Simulation summary

With PBEsol, harmonic, we obtain for Dy2NiAs2 (space group P63/mmc) (element: Ni) a lowest optical phonon at Γ (negative if imaginary) by PBEsol of -14 cm⁻¹, a highest phonon at Γ without the LO shift by PBEsol of 264 cm⁻¹, a lowest phonon among the waves that double the cell (negative if imaginary) by PBEsol of 14 cm⁻¹ and a top of the phonon spectrum by PBEsol of 278 cm⁻¹.

Calculations on Ca₂CoMnO₆ (space group R3̄) with PBEsol, harmonic yield a lowest optical phonon at Γ (negative if imaginary) by PBEsol of 60 cm⁻¹, a highest phonon at Γ without the LO shift by PBEsol of 709 cm⁻¹, a lowest phonon among the waves that double the cell (negative if imaginary) by PBEsol of 76 cm⁻¹, a most imaginary phonon (negative, or 0 if there is none) by PBEsol of 0 cm⁻¹, a top of the phonon spectrum by PBEsol of 709 cm⁻¹ and a mean phonon frequency by PBEsol of 332 cm⁻¹.

With PBEsol, harmonic, we obtain for wolframite-type NiMoO4 (space group P2/c) a lowest optical phonon at Γ (negative if imaginary) by PBEsol of 120 cm⁻¹, a highest phonon at Γ without the LO shift by PBEsol of 774 cm⁻¹, a lowest phonon among the waves that double the cell (negative if imaginary) by PBEsol of 45 cm⁻¹, a most imaginary phonon (negative, or 0 if there is none) by PBEsol of 0 cm⁻¹, a top of the phonon spectrum by PBEsol of 785 cm⁻¹ and a mean phonon frequency by PBEsol of 380 cm⁻¹. Experimentally, it has a highest zone-centre phonon of 852 cm⁻¹ (polycrystal, 295 K, Raman spectroscopy).

With PBEsol, harmonic, we obtain for BaNbO₃F (space group Cmc2₁) a lowest optical phonon at Γ (negative if imaginary) by PBEsol of 55 cm⁻¹, a highest phonon at Γ without the LO shift by PBEsol of 829 cm⁻¹, a lowest phonon among the waves that double the cell (negative if imaginary) by PBEsol of 32 cm⁻¹, a most imaginary phonon (negative, or 0 if there is none) by PBEsol of 0 cm⁻¹, a top of the phonon spectrum by PBEsol of 855 cm⁻¹ and a mean phonon frequency by PBEsol of 306 cm⁻¹.

Calculations on Tl₂Ba₂O₃ (space group I2₁3) with PBEsol, harmonic yield a lowest optical phonon at Γ (negative if imaginary) by PBEsol of 60 cm⁻¹, a highest phonon at Γ without the LO shift by PBEsol of 395 cm⁻¹, a lowest phonon among the waves that double the cell (negative if imaginary) by PBEsol of 38 cm⁻¹, a most imaginary phonon (negative, or 0 if there is none) by PBEsol of 0 cm⁻¹, a top of the phonon spectrum by PBEsol of 457 cm⁻¹ and a mean phonon frequency by PBEsol of 159 cm⁻¹.

Calculations on ReRuOs₂ (space group Pmm2) (element: Ru) with PBEsol, harmonic yield a lowest optical phonon at Γ (negative if imaginary) by PBEsol of 117 cm⁻¹, a highest phonon at Γ without the LO shift by PBEsol of 233 cm⁻¹, a lowest phonon among the waves that double the cell (negative if imaginary) by PBEsol of 101 cm⁻¹, a most imaginary phonon (negative, or 0 if there is none) by PBEsol of 0 cm⁻¹, a top of the phonon spectrum by PBEsol of 251 cm⁻¹ and a mean phonon frequency by PBEsol of 175 cm⁻¹.

With PBEsol, harmonic, we obtain for YAgSe2 (space group P-3m1) (element: Ag) a lowest optical phonon at Γ (negative if imaginary) by PBEsol of 51 cm⁻¹, a highest phonon at Γ without the LO shift by PBEsol of 203 cm⁻¹, a lowest phonon among the waves that double the cell (negative if imaginary) by PBEsol of 31 cm⁻¹, a most imaginary phonon (negative, or 0 if there is none) by PBEsol of 0 cm⁻¹, a top of the phonon spectrum by PBEsol of 234 cm⁻¹ and a mean phonon frequency by PBEsol of 117 cm⁻¹.

Calculations on LaAu₂Si₂ (space group I4/mmm) (element: Au) with PBEsol, harmonic yield a lowest optical phonon at Γ (negative if imaginary) by PBEsol of 45 cm⁻¹, a highest phonon at Γ without the LO shift by PBEsol of 290 cm⁻¹, a lowest phonon among the waves that double the cell (negative if imaginary) by PBEsol of 23 cm⁻¹, a most imaginary phonon (negative, or 0 if there is none) by PBEsol of 0 cm⁻¹, a top of the phonon spectrum by PBEsol of 318 cm⁻¹ and a mean phonon frequency by PBEsol of 160 cm⁻¹.

With PBEsol, harmonic, we obtain for NaGa₂ (space group Imma) a lowest optical phonon at Γ (negative if imaginary) by PBEsol of 83 cm⁻¹, a highest phonon at Γ without the LO shift by PBEsol of 191 cm⁻¹, a lowest phonon among the waves that double the cell (negative if imaginary) by PBEsol of 35 cm⁻¹, a most imaginary phonon (negative, or 0 if there is none) by PBEsol of 0 cm⁻¹, a top of the phonon spectrum by PBEsol of 204 cm⁻¹ and a mean phonon frequency by PBEsol of 131 cm⁻¹.

Calculations on LaPdH₃ (space group Pm3̄m) with PBEsol, harmonic yield a lowest optical phonon at Γ (negative if imaginary) by PBEsol of 81 cm⁻¹, a highest phonon at Γ without the LO shift by PBEsol of 1004 cm⁻¹, a lowest phonon among the waves that double the cell (negative if imaginary) by PBEsol of 68 cm⁻¹, a most imaginary phonon (negative, or 0 if there is none) by PBEsol of 0 cm⁻¹, a top of the phonon spectrum by PBEsol of 1113 cm⁻¹ and a mean phonon frequency by PBEsol of 501 cm⁻¹.

With PBEsol, harmonic, we obtain for TaRuGe (space group Pnma) (element: Ge) a lowest optical phonon at Γ (negative if imaginary) by PBEsol of 65 cm⁻¹, a highest phonon at Γ without the LO shift by PBEsol of 305 cm⁻¹, a lowest phonon among the waves that double the cell (negative if imaginary) by PBEsol of 20 cm⁻¹, a most imaginary phonon (negative, or 0 if there is none) by PBEsol of 0 cm⁻¹, a top of the phonon spectrum by PBEsol of 307 cm⁻¹ and a mean phonon frequency by PBEsol of 171 cm⁻¹.

With PBEsol, harmonic, we obtain for ThTc₂Si₂ (space group I4/mmm) (element: Tc) a lowest optical phonon at Γ (negative if imaginary) by PBEsol of 93 cm⁻¹, a highest phonon at Γ without the LO shift by PBEsol of 386 cm⁻¹, a lowest phonon among the waves that double the cell (negative if imaginary) by PBEsol of 59 cm⁻¹, a most imaginary phonon (negative, or 0 if there is none) by PBEsol of 0 cm⁻¹, a top of the phonon spectrum by PBEsol of 393 cm⁻¹ and a mean phonon frequency by PBEsol of 216 cm⁻¹.

Calculations on TmCuNiMnO₆ (space group R3) with PBEsol, harmonic (remark: relaxed again to a c axis 9% longer than its try's) yield a lowest optical phonon at Γ (negative if imaginary) by PBEsol of 105 cm⁻¹, a highest phonon at Γ without the LO shift by PBEsol of 655 cm⁻¹, a lowest phonon among the waves that double the cell (negative if imaginary) by PBEsol of 65 cm⁻¹, a most imaginary phonon (negative, or 0 if there is none) by PBEsol of 0 cm⁻¹, a top of the phonon spectrum by PBEsol of 680 cm⁻¹ and a mean phonon frequency by PBEsol of 360 cm⁻¹.

Calculations on CsNaThTe₃ (space group Cmcm) (element: Cs) with PBEsol, harmonic yield a lowest optical phonon at Γ (negative if imaginary) by PBEsol of 28 cm⁻¹, a highest phonon at Γ without the LO shift by PBEsol of 228 cm⁻¹, a lowest phonon among the waves that double the cell (negative if imaginary) by PBEsol of 14 cm⁻¹, a most imaginary phonon (negative, or 0 if there is none) by PBEsol of 0 cm⁻¹, a top of the phonon spectrum by PBEsol of 230 cm⁻¹ and a mean phonon frequency by PBEsol of 95 cm⁻¹.

With PBEsol, harmonic, we obtain for LaAlGe (space group I4₁md) (element: Ge) a lowest optical phonon at Γ (negative if imaginary) by PBEsol of 73 cm⁻¹, a highest phonon at Γ without the LO shift by PBEsol of 360 cm⁻¹, a lowest phonon among the waves that double the cell (negative if imaginary) by PBEsol of 63 cm⁻¹, a most imaginary phonon (negative, or 0 if there is none) by PBEsol of 0 cm⁻¹, a top of the phonon spectrum by PBEsol of 360 cm⁻¹ and a mean phonon frequency by PBEsol of 174 cm⁻¹. When it is measured, the highest zone-centre phonon is 353 cm⁻¹ (body-centred tetragonal, single crystal, 300 K, polarised Raman).

With PBEsol, harmonic, we obtain for Ti₂MoAl (space group Fm3̄m) a lowest optical phonon at Γ (negative if imaginary) by PBEsol of 167 cm⁻¹, a highest phonon at Γ without the LO shift by PBEsol of 340 cm⁻¹, a lowest phonon among the waves that double the cell (negative if imaginary) by PBEsol of 127 cm⁻¹, a most imaginary phonon (negative, or 0 if there is none) by PBEsol of 0 cm⁻¹, a top of the phonon spectrum by PBEsol of 365 cm⁻¹ and a mean phonon frequency by PBEsol of 222 cm⁻¹.

Calculations on D022-TiGa₃ (element: Ga) with PBEsol, harmonic yield a lowest optical phonon at Γ (negative if imaginary) by PBEsol of 113 cm⁻¹, a highest phonon at Γ without the LO shift by PBEsol of 276 cm⁻¹, a lowest phonon among the waves that double the cell (negative if imaginary) by PBEsol of 81 cm⁻¹, a most imaginary phonon (negative, or 0 if there is none) by PBEsol of 0 cm⁻¹, a top of the phonon spectrum by PBEsol of 289 cm⁻¹ and a mean phonon frequency by PBEsol of 172 cm⁻¹.

With PBEsol, harmonic, we obtain for BaCo₂Al₉ (space group P6/mmm) (element: Al) a lowest optical phonon at Γ (negative if imaginary) by PBEsol of 72 cm⁻¹, a highest phonon at Γ without the LO shift by PBEsol of 466 cm⁻¹, a lowest phonon among the waves that double the cell (negative if imaginary) by PBEsol of 53 cm⁻¹, a most imaginary phonon (negative, or 0 if there is none) by PBEsol of 0 cm⁻¹, a top of the phonon spectrum by PBEsol of 471 cm⁻¹ and a mean phonon frequency by PBEsol of 240 cm⁻¹.

With PBEsol, harmonic, we obtain for NbRh (space group P4/mmm) a lowest optical phonon at Γ (negative if imaginary) by PBEsol of 157 cm⁻¹, a highest phonon at Γ without the LO shift by PBEsol of 221 cm⁻¹, a lowest phonon among the waves that double the cell (negative if imaginary) by PBEsol of 91 cm⁻¹, a most imaginary phonon (negative, or 0 if there is none) by PBEsol of 0 cm⁻¹, a top of the phonon spectrum by PBEsol of 259 cm⁻¹ and a mean phonon frequency by PBEsol of 154 cm⁻¹.

With PBEsol, harmonic, we obtain for ThSbAs (space group I4/mmm) a lowest optical phonon at Γ (negative if imaginary) by PBEsol of 60 cm⁻¹, a highest phonon at Γ without the LO shift by PBEsol of 165 cm⁻¹, a lowest phonon among the waves that double the cell (negative if imaginary) by PBEsol of 35 cm⁻¹, a most imaginary phonon (negative, or 0 if there is none) by PBEsol of 0 cm⁻¹, a top of the phonon spectrum by PBEsol of 178 cm⁻¹ and a mean phonon frequency by PBEsol of 118 cm⁻¹.

Calculations on NbO₂(ClO₂) (space group Cc) with PBEsol, harmonic yield a lowest optical phonon at Γ (negative if imaginary) by PBEsol of 51 cm⁻¹, a highest phonon at Γ without the LO shift by PBEsol of 952 cm⁻¹, a lowest phonon among the waves that double the cell (negative if imaginary) by PBEsol of -9 cm⁻¹ and a top of the phonon spectrum by PBEsol of 952 cm⁻¹.

Calculations on matlockite-type BaHCl with PBEsol, harmonic yield a lowest optical phonon at Γ (negative if imaginary) by PBEsol of 78 cm⁻¹, a highest phonon at Γ without the LO shift by PBEsol of 889 cm⁻¹, a lowest phonon among the waves that double the cell (negative if imaginary) by PBEsol of 36 cm⁻¹, a most imaginary phonon (negative, or 0 if there is none) by PBEsol of 0 cm⁻¹, a top of the phonon spectrum by PBEsol of 979 cm⁻¹ and a mean phonon frequency by PBEsol of 340 cm⁻¹.

Calculations on CsBi₂ClF₆ (space group P3̄m1) with PBEsol, harmonic yield a lowest optical phonon at Γ (negative if imaginary) by PBEsol of -46 cm⁻¹, a highest phonon at Γ without the LO shift by PBEsol of 476 cm⁻¹, a lowest phonon among the waves that double the cell (negative if imaginary) by PBEsol of -55 cm⁻¹, a most imaginary phonon (negative, or 0 if there is none) by PBEsol of -55 cm⁻¹ and a top of the phonon spectrum by PBEsol of 477 cm⁻¹.

Calculations on Mg₂VN₃ (space group Cc) with PBEsol, harmonic yield a lowest optical phonon at Γ (negative if imaginary) by PBEsol of 155 cm⁻¹, a highest phonon at Γ without the LO shift by PBEsol of 835 cm⁻¹, a lowest phonon among the waves that double the cell (negative if imaginary) by PBEsol of 112 cm⁻¹, a most imaginary phonon (negative, or 0 if there is none) by PBEsol of 0 cm⁻¹, a top of the phonon spectrum by PBEsol of 892 cm⁻¹ and a mean phonon frequency by PBEsol of 427 cm⁻¹.